Q: What does GGA-PBEsol give for HfZrNbSe6 (P3m1)?
A: The average DOS within approximately ±0.2 eV of the Fermi level is 0.880 states/eV per atom.

Task: estimate the HSE result for Ti2RuNi2Si5 (P4/mmm).
Answer: average DOS within approximately ±0.2 eV of the Fermi level 0.348 states/eV per atom

Q: What does GGA-PBEsol give for Sc4PdCu2Ga (R-3m) (biaxial ε∥ = -1%, (11-20) plane)?
A: The average DOS within approximately ±0.2 eV of the Fermi level is 0.743 states/eV per atom, the strain energy is 2.096 meV atom⁻¹ and the mean in-plane stress σ∥ (positive = tensile) is -1.877 GPa.

Q: What does r²SCAN give for Ni3Mg (I4/mmm)?
A: The average DOS within approximately ±0.2 eV of the Fermi level is 0.874 states/eV per atom, the Fermi velocity averaged over the Fermi surface is 2.495 10⁵ m/s, the spin polarisation in the vicinity of the Fermi level is -66.76 % and the highest spin magnetic moment among all atomic sites is 0.692 μ_B.

Task: estimate the LDA result for La3Cu2Sn4 (C2/m) (+2% biaxial strain in the (100) plane, other dimensions held).
Answer: average DOS within approximately ±0.2 eV of the Fermi level 0.432 states/eV per atom

Task: estimate the r²SCAN result for Y2Pt3Pd3 (Pmmm).
Answer: average DOS within approximately ±0.2 eV of the Fermi level 0.630 states/eV per atom

Q: What does vdW-DF give for RhNiAgTi3 (Amm2) (with the lattice vectors of RhNiAgAl3)?
A: The average DOS within approximately ±0.2 eV of the Fermi level is 1.253 states/eV per atom.

Task: estimate the GFN1-xTB (tight binding) result for Nb2Se (P4/nmm) (biaxial ε∥ = +2%, (001) plane) (remark: doubtful: it relaxed to a cell whose proportions differ from the given one's by over 8%).
Answer: average DOS within approximately ±0.2 eV of the Fermi level 1.456 states/eV per atom, strain energy 6.440 meV atom⁻¹ and mean in-plane stress σ∥ (positive = tensile) 2.490 GPa

When unstrained Ni0.5Pt0.5 (alloy, Fm-3m) is measured, the ordered moment is 0.28 μB (for Ni, magnetic diffuse neutron scattering).
Q: What does TASK give for NiPt (Amm2) ([001] axis strained uniaxially by +1%)?
A: The average DOS within approximately ±0.2 eV of the Fermi level is 1.377 states/eV per atom, the spin polarisation in the vicinity of the Fermi level is -80.53 % and the highest spin magnetic moment among all atomic sites is 0.980 μ_B.

When unstrained FeSn2 (C16 (CuAl2 type), I4/mcm) is measured, the ordered moment is 1.64 μB (for Fe, 5 K).
Q: What does r2SCAN+rVV10 give for FeSn2 (I4/mcm) (-2.4% biaxial strain in the (001) plane, other dimensions held)?
A: The average DOS within approximately ±0.2 eV of the Fermi level is 0.433 states/eV per atom, the spin polarisation in the vicinity of the Fermi level is -9.11 % and the highest spin magnetic moment among all atomic sites is 2.141 μ_B.

Task: estimate the r²SCAN result for Au5Zn3 (P4/mmm) (P = 10 GPa).
Answer: average DOS within approximately ±0.2 eV of the Fermi level 0.220 states/eV per atom

Task: estimate the GGA-PBEsol result for Ta4IrCu3 (Pmmm) (uniaxial strain ∥ [010]: +2.25%, transverse dimensions constant).
Answer: average DOS within approximately ±0.2 eV of the Fermi level 0.751 states/eV per atom, strain energy 6.010 meV atom⁻¹ and uniaxial normal stress (compression negative) 5.684 GPa

Task: estimate the r²SCAN result for RhPtNiGa (F-43m) (biaxial ε∥ = +2.25%, (110) plane).
Answer: average DOS within approximately ±0.2 eV of the Fermi level 0.813 states/eV per atom, Fermi velocity averaged over the Fermi surface 2.196 10⁵ m/s, spin polarisation in the vicinity of the Fermi level -77.51 %, highest spin magnetic moment among all atomic sites 0.973 μ_B, orbital magnetic moment μL of the most magnetic species 0.060 μ_B and strain energy 7.642 meV atom⁻¹

Task: estimate the r²SCAN result for MgGaB4 (P6/mmm).
Answer: average DOS within approximately ±0.2 eV of the Fermi level 0.138 states/eV per atom

Task: estimate the GGA-PBEsol result for YCu2AlCd (I4mm) (P = 5 GPa).
Answer: average DOS within approximately ±0.2 eV of the Fermi level 0.616 states/eV per atom

Task: estimate the PBEsol+SOC result for FeCo3Al4 (P4/mmm).
Answer: average DOS within approximately ±0.2 eV of the Fermi level 0.520 states/eV per atom, highest spin magnetic moment among all atomic sites 0.337 μ_B and largest orbital moment magnitude on any atom 0.016 μ_B

Q: What does r²SCAN give for Zr5Rh4Co (P4/mmm) (with the lattice vectors of Ti5Rh4Co)?
A: The average DOS within approximately ±0.2 eV of the Fermi level is 0.798 states/eV per atom.

Task: estimate the PBEsol+SOC result for PdNi2Cu2In (P3m1).
Answer: average DOS within approximately ±0.2 eV of the Fermi level 0.591 states/eV per atom

Task: estimate the vdW-DF-cx result for TiNbN2 (P4/mmm) (biaxial ε∥ = -0.8%, (001) plane).
Answer: average DOS within approximately ±0.2 eV of the Fermi level 0.471 states/eV per atom, Fermi velocity averaged over the Fermi surface 7.662 10⁵ m/s and mean in-plane stress σ∥ (positive = tensile) -5.996 GPa

Task: estimate the GGA-PBEsol result for CoCu2Al2 (Imm2).
Answer: average DOS within approximately ±0.2 eV of the Fermi level 0.441 states/eV per atom

Q: What does GGA-PBEsol give for CaNi2AlGa (I-4m2)?
A: The average DOS within approximately ±0.2 eV of the Fermi level is 0.583 states/eV per atom.

Task: estimate the r2SCAN+D3(BJ) result for Cu2In2O2SSe (P4mm).
Answer: average DOS within approximately ±0.2 eV of the Fermi level 0.186 states/eV per atom

Task: estimate the HSE result for Co4NiAl5 (P4/mmm).
Answer: average DOS within approximately ±0.2 eV of the Fermi level 0.166 states/eV per atom

Task: estimate the vdW-DF-cx result for KTiF2Cl2 (P4/mmm).
Answer: average DOS within approximately ±0.2 eV of the Fermi level 0.416 states/eV per atom, spin polarisation in the vicinity of the Fermi level 99.97 % and highest spin magnetic moment among all atomic sites 0.919 μ_B